DFT results

[DFT-r2SCAN] Ge4InNaNi30Zn20 in #12: magnetic moment = 0.00 μB/atom
[DFT-HSE06] BiLuMg2O6 in #146: theoretical band gap E_g = 3.12 eV
[DFT-r2SCAN] CaLuSi2 in #51: density = 5.22 g/cm^3, decomposition energy (negative if stable) = 24 meV/atom, cohesive energy E_c = 4.64 eV/atom, D(E_F) = 0.35 per eV per atom
[r²SCAN+rVV10] NbSe3Br in C2/m: formation enthalpy = -0.73 eV/atom
[DFT-r2SCAN] Ta3Sb in P4/nmm: formation enthalpy = -0.07 eV/atom
[DFT-r2SCAN] Co3Pt5 in #65: theoretical band gap E_g = 0.00 eV
[r²SCAN+rVV10] F2NRbSr2 in #164: shear modulus = 31 GPa, Young's modulus E = 77 GPa
[DFT-PBEsol] MnO4Pb2 in #135, compare: mixture: V_PBEsol = 15.13 A^3/atom, E_f (PBEsol) = -1.377 eV/atom, PBEsol max. site moment = 2.36 Bohr magnetons; vs expt.: MnO4Pb2 (P-421c): volume = 14.98 Å³/atom (diffraction)
[r²SCAN for the defects, against the other code's G0W0 band edges] Ba2O8Ti3 in #59: n-type doping limit below the G0W0 CBM = -0.21 eV
[DFT-r2SCAN] monostrontium ruthenate in #12 (remark: the magnetic order is undecided): magnetic moment = 0.13 μB/atom; vs expt.: SrRuO3 (orthorhombic): saturation moment per atom = 0.28 μB (low temperature)
[DFT-HSE06] Bi3STe2 in #164: theoretical band gap E_g = 0.06 eV
[DFT-HSE06] Cl6MgZn2 in #162: theoretical band gap E_g = 6.03 eV